Simulation summary

Crystal	Space group	Theory	Remark	net magnetization [μ_B/atom]	experiment
InLaRh	P6̄2m	PBEsol	-	0.0	-
AsSb₃Te₃	R3̄m	r2SCAN	-	0.0	-
Magnéli phase O₉V₅	P1̄	PBE0	the magnetic order is undecided	0.5	-
SrGa4	I4/mmm	r2SCAN	-	0.0	-
ordered Sn₀.₅Ge₀.₅O₂	Cmmm	PBEsol	-	0.0	-
gillardite (Cl₂Cu₃H₆NiO₆)	-	r2SCAN+U+rVV10	-	0.0	-
Ca₂LaPt₂	P2₁/m	r2SCAN	-	0.0	-
ZnRu2O6	P321	r2SCAN	-	0.0	-
ErNbSi	I4/mmm	r2SCAN	4f moments left out	0.0	-
Na2O	Fm-3m	r2SCANh	-	0.0	-
Ba₆Br₂ClN₃	P3̄m1	r2SCAN+rVV10	-	0.0	-
Lu₂O₇V₂	P1̄	r2SCAN+U	-	0.2	Lu2O7V2 (Fd-3m): net moment 0.176 μB/atom (at 5 K, by magnetisation measurements, on a polycrystal)
CaLi₂Se₄Si	I4̄2m	r2SCAN	-	0.0	-
Fe5Ge2	R-3m	r2SCAN	-	1.8	-
AlCuSe₄Zn₂	Pmn2₁	r2SCAN	-	0.0	-
calcium cyanate (CaC₂O₂N₂)	R3c	r2SCAN	-	0.0	-